First-principles data

- C15 CaAl2, (311) facet: DFT-PBE surface energy 0.9 J/m²
- NaCl-type lanthanum monoantimonide: r2SCAN+rVV10 net moment 0.0 μB per atom
- LiSb3O8 (Cmmm): DFT-HSE06 calculated least direct gap 2.78 eV
- CaLuRh2 (Fm-3m): DFT-r2SCAN net moment 0.0 μB per atom
- zinc perrhenate (P-3m1): DFT-r2SCAN energy of formation -1.7 eV per atom
- RbBiF4 (P21/m): DFT-r2SCAN volume 16 Å³ per atom
- BaCuAs (P63/mmc), (10-12) facet: DFT-PBE surface energy 0.6 J/m²
- ScRhSi (Pnma): DFT-r2SCAN energy of formation -1.2 eV per atom
- CsKMg2F6 (P-6m2): DFT-r2SCAN calculated band gap 7.5 eV
- In2O3 defect configuration 725113 (atoms added: 1 Al, 1 N and 2 H, atoms removed: 1 In, charge: −1): our DFT code (PBEsol) energy from the start -2.95 eV
- DyRu2SiC (Cmcm): DFT-r2SCAN energy of formation -0.7 eV per atom
- Ag2HfS3 (Cmce), V_{Ag}^0 center: DFT-r2SCAN change of the net moment by a vacancy 0.00 μB
- Th3Sn (Pm-3n): DFT-PBE volume 31 Å³ per atom
- HfO2: the (−111) surface of monoclinic HfO2 with 5 F and 1 H added, and 2 O removed, structure 114c12: our DFT code (PBEsol) energy from the start -1.40 eV
- Ti3Rh9Pt6H2 (C222): DFT-r2SCAN net moment 0.0 μB per atom
- Cu2Al2SeS3 (Pm): r2SCAN+rVV10 density 3.91 g/cm³, energy above competing phases 24 meV/atom, cohesive energy 4.35 eV/atom
- BaTiN2 (P4/nmm): DFT-r2SCAN net moment 0.0 μB per atom
- KAcSbH (P4/nmm): DFT-HSE06 calculated least direct gap 0.31 eV
- magnesium-doped InP with a dopant concentration of 10^18 cm⁻³, grown at 1000 °C and anion share 0.6: VASP (PBEsol with hybrid band edges) log10 of the holes per cm³ 17.88, acceptor level 0.0331 eV, log10 of the solubility per cm³ 19.61, supersaturation -0.417 eV
- tetragonal silicon(IV) sulfide (I-42d): DFT-r2SCAN electronic permittivity by r2SCAN 4.85
- vacancy-ordered double perovskite Cs2TeBr6 (Fm-3m): DFT-r2SCAN mean electron mass 0.44 electron masses
- Rh2GeTe (P21/c): DFT-PBEsol volume 17 Å³ per atom
- Zr3AlC2 MAX phase: DFT-PBE energy of formation -0.8 eV per atom
- cubic BaTiO3 (Pm-3m), compare: structure: DFT-PBE volume in PBE 12.99 Å³ per atom, formation energy in PBE -3.090 eV per atom [observed: volume = 13.61 Å³/atom (diffraction); BaTiO3 (α): formation enthalpy = -1651.8 kJ/mol (298 K)]
- ordered AgTe0.5S1.5 (Cc): DFT-HSE06 calculated band gap 2.3 eV
- silver sulfobromide (R-3c): DFT-r2SCAN net moment 0.0 μB per atom
- Cu film deposited at 0.05 ML/s on the Rh(100) substrate held at 330 K: VASP (PBE) terrace barrier 0.561 eV, descent barrier 0.402 eV, log10 of the islands per cm² 12.75, seed left bare at 1 ML 7.76 %, atoms swapped into the seed 0.0 %
- Ba2IrI2 (R-3m): vdW-DF3-opt2 (remark: the magnetic order is undecided) largest atomic moment 0.98 μB, magnetisation 0.06 T, size of the spin polarisation at Fermi level 100 %, lead of parallel spins over the best other order 0.1 meV per magnetic atom
- sodium yttrium bromide (P-31c): r2SCAN+rVV10 calculated least direct gap 4.83 eV
- charge-neutral VV centre with three back-site tin atoms in 3C-SiC under an applied strain of (−0.5, −0.5, −0.5)%: VASP (PBE) zero-field splitting D 1549 MHz, rhombic splitting E 1.09 MHz, contact coupling a of ¹³C at C1 77.2 MHz, dipolar coupling b of ¹³C at C1 19.7 MHz
- Al-doped 4H-SiC (N_Al = 10^16 cm⁻³, T_growth = 1500 °C, anion share = 1): our DFT code (r2SCAN) (remark: an upper limit) log10 of the compensating charge per cm³ 12
- GdGaGe (P-6m2): DFT-r2SCAN net moment 0.0 μB per atom